r²SCAN predicts that Si: the Si(001) surface with 6 O added, structure a5d0bf has an energy from the start of -1.32 eV.

r²SCAN+rVV10 predicts that BaAl2O(BO3)2 (R32) has an electron effective mass of 0.55 electron masses.

GGA-PBE predicts that B2 IrHf has a density of 17.34 g/cm³, an energy above competing phases of 96 meV/atom, a cohesive energy of 7.72 eV/atom and a states at Fermi level of 0.89 per eV per atom.

r²SCAN predicts that K2Mg2Be3F12 (P213) has a formation energy of -3.6 eV per atom.

r²SCAN predicts that ReTaO6 (P21) has a volume of 13 Å³ per atom.

r²SCAN predicts that Sb2O4H (P1) has a magnetic moment of 0.0 μB per atom.

r²SCAN+rVV10 predicts that distorted perovskite HfCaS3 has a magnetic moment of 0.0 μB per atom.

GGA-PBE gives CsCl-type BiTh a formation energy of -0.5 eV per atom.

Quantum ESPRESSO (PBE, charged gate) gives H|Si2|Cl at −2.8% strain with 12×10¹² electrons per cm² a Stark shift of the gap of -28 meV and a capacitance-equivalent thickness of 1.65 nm.

HSE06 predicts that half-Heusler HfIrSb (F-43m) has a computed band gap of 1.8 eV.

PET-MAD, by classical dynamics gives GaPbBaF7 (P-1) (element: F, temperature: 800, vacancies: 0) (remark: an upper limit) a log10 of F's tracer diffusion coefficient (or its upper limit) at 800 K in the perfect crystal, in dynamics under a universal potential of -6.88 cm²/s and a log10 of F's ionic conductivity (or its upper limit) at 800 K in the perfect crystal, in dynamics under a universal potential of -1.68 S/cm.

r²SCAN predicts that EuBaF4 (R-3m) (remark: the magnetic order is undecided) has a magnetic moment of 1.2 μB per atom.

r²SCAN+rVV10 gives Cd2Tl2O3 (P21/c) a volume of 17 Å³ per atom.

r²SCAN gives NaSr2Pd2 (Immm) a magnetic moment of 0.0 μB per atom.

r²SCAN predicts that layered alpha-AlLiO2 has a computed band gap of 7.5 eV.

VASP (PBEsol) predicts that +0.52%-strained Si with Ga concentration 3×10¹³ cm⁻³ has a binding energy of 40.0 meV and a rms radius of 2.65 nm.

an independent-particle absorption spectrum with spin-orbit coupling (PBE, with HSE06's shift) gives KSiBO4 (P31c) (gap: HSE06, wavelength: 193, thickness: 500) a computed height of the onset of absorption above the band gap with spin-orbit coupling of 1.56 eV, a spread of the onset of absorption between polarisations with spin-orbit coupling of 0.01 eV, an absorption coefficient at 193 nm with spin-orbit coupling of 0.00 per μm, a limiting solar efficiency of a film 500 nm thick with spin-orbit coupling of 0.0 %, a refractive index at 193 nm with spin-orbit coupling of 1.73 and a birefringence at 193 nm with spin-orbit coupling of 0.001.

r²SCAN gives Ru: the Ru(0001) surface with 3 C and 1 O added, structure 7f8ed9 an energy from the start of -0.48 eV.

Our DFT code (r²SCAN) predicts that NiSi2 on Si, type A, doped to 3 × 10²⁰ cm⁻³ has a Fermi level's depth in the slab's own bands of 0.00 eV, a log10 of the n-type contact resistivity of -8.81 Ω cm² and a log10 of the p-type contact resistivity of -8.90 Ω cm².

r²SCAN predicts that the (211) surface of Heusler Rh2ZrSn (Fm-3m) has a surface energy of 1.5 J/m².

HSE06+D3 predicts that Tl3SeBr (Pnma) has a volume of 31 Å³ per atom.

RPBE with the computational hydrogen electrode predicts that Ir(111) covered with a layer of Rh3Ag has an overpotential of oxygen reduction of 1.19 V and an overpotential of hydrogen evolution of 0.32 V.

RPBE predicts that the (101) surface of PrRuSn (Pnma) has an adsorption energy of N by RPBE of -0.01 eV.

r²SCAN+rVV10 predicts that Cu2BaSeS (I4mm) has a volume of 20 Å³ per atom.

VASP (PBEsol with hybrid band edges) predicts that gallium-doped germanium grown at 900 °C with a dopant concentration of 10^20.12 cm⁻³ has a log10 of the holes per cm³ of 20.12, an acceptor level of 0.00817 eV, a log10 of the compensating charge per cm³ of 13.68 and a supersaturation of -0.394 eV.

learned potential, on a structure that it relaxed and DFT didn't gives a Hf4Ge5Sb3(001) slab (P4mm) an adsorption energy of H by a learned potential, which relaxed the structure of -0.08 eV, an adsorption energy of OH by a learned potential, which relaxed the structure of -0.07 eV and an adsorption energy of H less that of OH by a learned potential, which relaxed the structure of -0.01 eV.

r²SCAN gives Pd3Ba2Ge (R-3m) a density of 8.36 g/cm³, an energy above competing phases of 146 meV/atom, a cohesive energy of 3.96 eV/atom and a states at Fermi level of 0.64 per eV per atom.

r²SCAN gives Mg4NdCa2Ge4 (Imm2) (remark: 4f moments left out) a magnetic moment of 0.0 μB per atom.

r²SCAN gives zircon-type VScO4 a volume of 12 Å³ per atom. As measured, it has a volume of 11.72 Å³/atom (diffraction).

r²SCAN predicts that Ir3UB4 (P63/m) has a largest atomic moment of 1.68 μB, a magnetisation of 0.00 T, a size of the spin polarisation at Fermi level of 0.0 % and a lead of parallel spins over the best other order of -35 meV per magnetic atom.

Our DFT code (LDA) predicts that Ge in Si(001) under −3% strain exposed to I at Δμ_I = −0.5 eV has a surface energy of 0.731 J/m², a mean surface stress of -0.0666 N/m, a distance to a phase boundary of 0.58 eV and a segregation energy of -0.0303 eV.

LDA predicts that Ir3PaB2 (P6/mmm) has a formation energy of -0.6 eV per atom.